Calculated properties

WSSe (space group #156)
functional: HSE06+D3
lattice constant a: 3.204 Å
lattice constant c: 19.34 Å
density: 8.541 g/cm³
mean distance to the nearest neighbour: 2.447 Å
shortest distance from S to its first shell of neighbours: 2.397 Å
longest distance from S to its first shell of neighbours: 2.404 Å

TaMoIr2Co4 (space group #65), +0.75% [001] uniaxial strain
functional: r2SCAN
net moment: 0.29 μB per atom

AgSnGaF6 (space group #143)
functional: LDA
mean electron mass: 0.72 electron masses

Ba2MnSe4 (space group #69)
functional: r2SCAN
remark: not the ground state
volume: 28.5 Å³ per atom

Cs5KSb2 (space group #187)
functional: SevenNet-0 (machine-learned potential)
lowest optical phonon at the zone centre (negative if imaginary): 18.98 cm⁻¹

YGaSnSi (space group #123)
functional: PBEsol
elastic constant C33: 113.0 GPa
elastic constant C44: 34.21 GPa
Poisson's ratio (Hill average): 0.292
longitudinal speed of sound in a polycrystal: 4.425 km/s
transverse speed of sound in a polycrystal: 2.397 km/s
elastic Debye temperature: 291.2 K

MoTlF6 (space group #225)
functional: LDA
net moment: 0.12 μB per atom

Hf3Zr3FeSb2 (space group #189)
functional: r2SCAN
density: 9.793 g/cm³
mean distance to the nearest neighbour: 2.799 Å
lattice constant a: 7.754 Å
lattice constant c: 3.610 Å
mean distance from the Fe site to its 6 nearest neighbours: 2.571 Å

PbNi2Cl6 (space group #162)
functional: PBEsol
net moment: 0.44 μB per atom

Cu4In3Bi (space group #25)
functional: HSE12
density of states within about 0.4 eV of the Fermi level: 0.300 states/eV per atom

Zr3Au (space group P4/mmm)
functional: PET-OMAD-S (machine-learned potential)
energy of formation: -0.30 eV per atom

Zr5C4O (space group #166)
functional: SevenNet-l3i5 (machine-learned potential)
elastic constant C44: 90.22 GPa
Poisson's ratio (Hill average): 0.296
longitudinal speed of sound in a polycrystal: 7.311 km/s
transverse speed of sound in a polycrystal: 3.933 km/s
elastic Debye temperature: 554.0 K

K2AgMnBr6 (space group #12), collinear AFM, moments changing sign from one (001) plane to the next
functional: PBEsol
volume: 28.6 Å³ per atom

Au4Ag2Cd3 (space group #12)
functional: r2SCAN
volume: 18.6 Å³ per atom

HoSCl (space group #59), under uniaxial strain of +1.5% in the [001] direction, other dimensions fixed
functional: rev-vdW-DF2
mean distance to the nearest neighbour: 2.672 Å
shortest distance from Ho to its first shell of neighbours: 2.656 Å
longest distance from Ho to its first shell of neighbours: 2.741 Å

AuCuBr6 (space group #148)
functional: HSE06
computed smallest direct gap: 0.395 eV

Ce2FeGe4 (space group #38)
functional: rMS-RPBEl
remark: doubtful
net moment: 0.18 μB per atom

Ba2Ni3PtP8 (space group P-4m2)
functional: PBEsol+DMFT
largest lasting moment of a d shell in the paramagnet: 0.057 μB
largest instantaneous moment of a d shell: 0.976 μB
mass enhancement of the quasiparticles: 1.120

Mo2GeSe6 (space group #12), using the Mo2PtSe6 cell parameters
functional: rev-vdW-DF2
computed band gap: 0.00 eV

Hf3PtSe8 (space group #1)
functional: M06-SX
computed smallest direct gap: 1.381 eV

La4PTe2S (space group P2/m)
functional: BEEF-vdW
density of states within about 0.2 eV of the Fermi level: 0.505 states/eV per atom

RhAsS (space group Pmn21)
functional: vdW-DF-C09
remark: doubtful: the gap is so narrow that the bands may be crossed or inverted
computed band gap: 0.03 eV
experiment: RhAsS (phase not stated): band gap 1.2 eV

CaAuAg3 (space group I4mm), on the lattice of CaAuCd3
functional: PBEsol
bulk modulus: 39 GPa

Pt4NiAg (space group #123), collinear AFM, moments changing sign from one (110) plane to the next
functional: PBEsol
largest spin moment on one atom: 0.001 μB
energy relative to the ferromagnetic start: 42.93 meV per Ni atom

ScAgSe2 (space group #164), ε_biax = +1.5% in the (10-10) plane
functional: r2SCAN
remark: doubtful
mean electron mass: 0.55 electron masses

scheelite-type LuVO4 (space group I41/a), +0.8% biaxial strain in the (001) plane
functional: PBEsol
computed smallest direct gap: 2.491 eV
experiment: unstrained LuVO4 (I41/amd): band gap 3.79 eV (normal-incidence reflectance maximum)

Ta2AlC MAX phase (space group #194)
functional: LDA
density of states within about 0.2 eV of the Fermi level: 0.341 states/eV per atom

RuCo2NiAl2 (space group P3m1), at 2.5 GPa
functional: PBEsol
net moment: 0.29 μB per atom

W3CrB4 (space group Imm2)
functional: r2SCAN
density of states within about 0.2 eV of the Fermi level: 0.398 states/eV per atom

Cd4HgS2Te3 (space group #8)
functional: SCAN0
computed band gap: 1.75 eV

V3Al (space group #63)
functional: HSE06
volume: 13.5 Å³ per atom

ZrSi3CGe3 (space group P3m1)
functional: PET-OMAD-S (machine-learned potential)
lowest optical phonon at the zone centre (negative if imaginary): 53.69 cm⁻¹